In experiments on Na2CO3 (C2/m), the highest zone-centre phonon is 1425 cm⁻¹ (film, 80 K, infrared absorption).
Q: What does r2SCAN give for natrite (disodium carbonate) (+1.5% equibiaxial strain in (001), other strain components zero) (remark: without LO-TO splitting)?
A: The highest-frequency Γ mode without LO–TO splitting is 1442 cm^-1.

Task: estimate the SevenNet-0 (machine-learned potential) result for NiPt₃Ge₂Si₂ in Pm, No. 6.
Answer: lowest Γ-point phonon frequency excluding acoustic modes (imaginary reported as negative) 45.00 cm^-1

Q: What does PBE give for TaV2CN2 in Amm2 (-0.8% biaxial strain in the (001) plane)?
A: The cell volume per atom is 10 Å3/atom.

Task: estimate the PBEsol result for GaCoNa₂O₄ in C2/m, No. 12 (uniaxial strain ∥ [010]: +2.4%, transverse dimensions constant).
Answer: average nearest-neighbor distance 2.051 angstrom, shortest Ga nearest-neighbour distance 1.996 angstrom and longest Ga–neighbour distance in the first coordination sphere 2.029 angstrom

Q: What does PBE give for MgAlSi in P4/nmm?
A: The N(E) within ~0.2 eV of EF is 0.346 states/eV per atom.

Task: estimate the PBEsol result for Pt₃Mn in P4/mmm, No. 123 (remark: not the ground state).
Answer: computed energy gap 0.0 eV

Task: estimate the r2SCAN result for Lu₃GeN₃O₂ in Fmm2, No. 42 (remark: doubtful).
Answer: directional harmonic mean hole mass ⟨1/mh*⟩⁻¹ 0.991 m0

Q: What does LDA give for CdMnSe2 in R-3m (+2.4% biaxial strain in the (0001) plane)?
A: The cell volume per atom is 21 Å3/atom.